Cr5Fe3 [Cmmm] by DFT (r2SCAN) (remark: doubtful) -> formation energy 0.20 eV/atom
tetragonal ditungsten nitride (W2N) [P42/mnm] by SevenNet-l3i5 (machine-learned potential) -> volume 12.5 Å³/atom
cubic molybdenum (Mo) [Fm-3m] by PBEsol+DMFT -> calculated band gap 0.00 eV [experimental value: Mo (phase not stated): band gap 0 eV (a metal, no gap)]
rutile tungsten dioxide [P42/mnm], at 3 GPa by SCAN -> volume 10.8 Å³/atom [experimental value: WO2 (P21/c) at ambient pressure: volume 11.09 Å³/atom (diffraction)]
TiMoNiGa5 [Pmm2] by PET-OMat-S (machine-learned potential) -> formation energy -0.25 eV/atom
monoclinic C6NH6Br3 [P21/m], (001) biaxial strain, ε = -1% by r2SCAN+D3(BJ) (remark: doubtful) -> electron effective mass 2.58 m_e
tetragonal Fe3Pt4Si [I4/mmm], constrained to the Fe3Co4Si lattice by optB86b-vdW -> density of states within about 0.2 eV of the Fermi level 1.026 states/eV per atom, spin polarisation near the Fermi level -52.13 %, largest spin moment on one atom 2.308 μB
CrPt7 [I4/mmm] by DFT (r2SCAN) -> density of states within about 0.2 eV of the Fermi level 1.313 states/eV per atom, spin polarisation near the Fermi level 35.74 %, largest spin moment on one atom 3.126 μB